With r2SCAN, we obtain for the (110) facet of VFe2Pt3 (space group P4/mmm) (7.6 Å thick film) (remark: doubtful) an electronic density of states near the Fermi level (within about 0.2 eV) of 0.853 states/eV per atom, a spin polarization near E_F of -34.23 % and a maximum site-projected spin moment of 3.390 μ_B.
With PBEsol, we obtain for a Sb-on-Mg substitution in Mg6TiO8 (space group Fm-3m) (1 of 24 replaced) a calculated largest E_g near the Fermi energy of 2.138 eV and a calculated energy of the lowest unoccupied state relative to the highest occupied state of 0.000 eV.
In experiments on La2Ni7 (P63/mmc), the saturation moment per atom is 0.06778 μB (polycrystal, in a saturating field, 5 K, magnetisation to 9 T). With PBEsol, we obtain for La2Ni7 (space group R-3m) a net magnetization of 0.10 μ_B/atom.
With r2SCAN, we obtain for the (010) facet of ordered NaCl0.8Br0.2 (space group C2/m) (8.0 Å thick film) a CBM depth below vacuum of 1.55 eV.
With r2SCAN+SOC, we obtain for the (10-11) surface of Pd2AuSn4 (space group R-3m) (11.2 Å film) (remark: doubtful: it includes the strain energy of another functional's geometry) a surface energy γ of 0.66 J/m^2.
With optB88-vdW, we obtain for HfSnS3Te (space group P3m1) (remark: doubtful) an electronic density of states near the Fermi level (within about 0.4 eV) of 0.280 states/eV per atom.
With vdW-DF3-opt1, we obtain for a thin film exposing the (001) face of Pd2Al (around 15 angstroms thick, outermost palladium swapped out for gold) a work function of 5.09 eV.
Calculations on a Si-on-N substitution (site 2 of 2) in Mg3HfTi2N6 (space group C2/m) (1 of 18 replaced) with HSE06 (remark: doubtful) yield a calculated largest E_g near the Fermi energy of 0.360 eV.
Calculations on a neutral vacancy on the Hf sublattice in AgInHfS4 (space group Imma) (56-atom host supercell) with r2SCAN+rVV10 yield a calculated largest E_g near the Fermi energy of 1.086 eV and a calculated energy of the lowest unoccupied state relative to the highest occupied state of 0.000 eV.
With r2SCAN+rVV10, we obtain for a neutral B-on-Mn antisite in SrB2MnO6 (space group R-3) (40-atom cell) a calculated largest E_g near the Fermi energy of 2.052 eV and a calculated energy of the lowest unoccupied state relative to the highest occupied state of 0.000 eV.
With AM05, we obtain for CaZn3In4N4 (space group I4mm) a calculated band gap of 0.00 eV.
Calculations on In2S2Se (space group C2/c) with PBEsol yield a V/N of 23.1 Å³/atom.
With MACE-MPA-0 (machine-learned potential), we obtain for the (11-20) facet of AgCu3Ni2Sn2 (space group R-3m) (4.3 Å thick film) a surface energy γ of 0.84 J/m^2.
With TASK, we obtain for the (110) facet of ordered ZrIn0.5Al0.5 (space group P4/mmm) (6.5 Å thick film) a calculated band gap of 0.00 eV.
With rev-vdW-DF2, we obtain for a neutral vacancy on the Ta sublattice in ordered Ba0.5Ca0.5TaO3 (space group P4/mmm) (40-atom host supercell) an electronic density of states near the Fermi level (within about 0.4 eV) of 0.138 states/eV per atom.
Calculations on a thin film exposing the (100) face of BaAg3In (around 8 angstroms thick, outermost silver swapped out for zinc) with PBEsol yield a work function of 3.43 eV.
In experiments on Fe2O3 (R-3c), the mean surface energy is 1.357 J/m². With rigid-ion Morse (force field), we obtain for the (11-20) facet of alpha-Fe2O3 (space group R-3c) (4.7 Å thick film) a surface energy γ of 3.66 J/m^2.
With HSE06, we obtain for Al substituting for Ga in Ga2S2Te (space group I41md) (1 in 12) an a-axis lattice constant of 7.158 Å, a c-axis length of 10.28 Å, a mean dopant-site bond length (CN = 4) of 2.365 Å and a relative change in mean atomic volume of -0.165 %.
With mBEEF, we obtain for CaCo4Sn6 (space group I-42m) (remark: doubtful: it includes the strain energy of another functional's geometry) a heat of formation of -0.23 eV atom⁻¹.
With r2SCAN, we obtain for the (001) facet of TiNb5Mo6 (space group Immm) (20.3 Å thick film) a calculated band gap of 0.00 eV.
Calculations on In2GaN3 (space group P31m) with r2SCAN yield a median energy of optical transitions of 5.559 eV.
Calculations on Mo4Rh2AlNi (space group P4/mmm) with TM yield an electronic density of states near the Fermi level (within about 0.4 eV) of 0.753 states/eV per atom.
Calculations on Mg5ZnGe3O12 (space group P1) with rigid-ion Morse (force field) yield a bulk modulus K of 108 GPa.
With r2SCAN+D3(BJ), we obtain for Ge substituting for Al in cubic Laves phase LaAl2 (space group Fd-3m) (1 in 16) a substitutional energy of -0.24 eV.